DFT results

When tetragonal BaCrNiAs2 [I-4m2, no. 119] (under biaxial strain of +3.6% in the (100) plane, other dimensions fixed) is calculated with TASK (remark: doubtful), the total magnetic moment per atom is 0.40 μB/atom. We ran r²SCAN+SOC on LaCo3Pd2 [Cmmm] (-3% uniaxial strain along [010]) and found that its total magnetic moment per atom is 0.84 μB/atom. When W3Pt6Co2Cu [Cmmm] is calculated with GGA-PBEsol, the total magnetic moment per atom is 0.37 μB/atom. When YMn2Ga2C [P4/mmm] is calculated with HISS, the total magnetic moment per atom is 1.03 μB/atom. When tetragonal MnCo2AuN [P4/mmm, no. 123] is calculated with PBEsol+SOC, the total magnetic moment per atom is 1.21 μB/atom. When Sr2Fe3O5 [Cmmm] (on the lattice of Sr2Cu3O5) is calculated with HSE06 (remark: doubtful: it relaxed to a cell whose proportions differ from the given one's by over 8%), the total magnetic moment per atom is 1.20 μB/atom. We ran optB88-vdW on tetragonal Fe2CoGe [P4/mmm, no. 123] and found that its total magnetic moment per atom is 1.32 μB/atom. In the lab, Fe2CoGe (F-43m) shows a saturation moment per atom of 1.35 μB (polycrystal, 5 K, SQUID magnetometry at 5 T). When monoclinic Ru2Co2Ni [P2/m, no. 10] (-3% isotropic strain within the (001) plane) is calculated with HSE06, the total magnetic moment per atom is 1.28 μB/atom. When monoclinic NiPtAu2 [P2/m, no. 10] is calculated with GGA-PBEsol, the total magnetic moment per atom is 0.10 μB/atom. We ran GGA-PBEsol on Hf5Co3 [P4/mmm] and found that its total magnetic moment per atom is 0.08 μB/atom. We ran WC on L12 MnPt3 [Pm-3m] (-0.8% biaxial strain in the (110) plane) and found that its total magnetic moment per atom is 1.06 μB/atom. In the lab, unstrained MnPt3 (Cu3Au type, Pm-3m) shows a saturation moment per atom of 1.01 μB (0 K, ordered state). We ran GGA-PBEsol on hexagonal CrNiP [P-62m, no. 189] and found that its total magnetic moment per atom is 0.37 μB/atom. When CrNiP (Pnma) is measured, the saturation moment per atom is 0.272 μB (polycrystal, 4.2 K, SQUID magnetometry). When cubic NbFe4Pd [F-43m, no. 216] is calculated with HISS, the total magnetic moment per atom is 1.56 μB/atom. When rhombohedral LaBiTiAlO6 [R3, no. 146] is calculated with r²SCAN, the total magnetic moment per atom is 0.10 μB/atom. We ran r²SCAN+rVV10 on L12 VPd3 (+1.6% isotropic strain within the (111) plane) (remark: not the ground state) and found that its total magnetic moment per atom is 0.34 μB/atom. When TaIrCoAl [R3m] (-3% biaxial strain in the (110) plane) is calculated with SCAN0, the total magnetic moment per atom is 0.00 μB/atom. We ran AM05 on L10 iron platinum [P4/mmm, no. 123] and found that its total magnetic moment per atom is 1.60 μB/atom. In the lab, it shows a net moment of 1.7 μB/atom. When L12-ordered Fe3Pt (+2.4% isotropic strain within the (110) plane) is calculated with LDA (VWN), the total magnetic moment per atom is 2.10 μB/atom. In experiments on unstrained Fe0.75Pt0.25 (Pm-3m), the saturation moment per atom is 2.15 μB. We ran BEEF-vdW on D022 VPt3 [I4/mmm] (+3% biaxial strain in the (100) plane, other dimensions held) and found that its total magnetic moment per atom is 0.22 μB/atom. Measurements on unstrained VPt3 (I4/mmm) find a saturation moment per atom of 0.025 μB (4.2 K, high-field magnetization to 150 kOe). When tetragonal AgNi7 [P4/mmm, no. 123] is calculated with vdW-DF-cx, the total magnetic moment per atom is 0.52 μB/atom. We ran r²SCAN+D3(BJ) on trigonal WVS3Se [P3m1, no. 156] and found that its total magnetic moment per atom is 0.15 μB/atom. We ran HSE06 on GdScO2 [R-3m] and found that its total magnetic moment per atom is 1.75 μB/atom. When ErTeF [P4/nmm] is calculated with SOGGA, the total magnetic moment per atom is 0.89 μB/atom. When Ni4Ag [C2/m] is calculated with LDA (VWN), the total magnetic moment per atom is 0.45 μB/atom.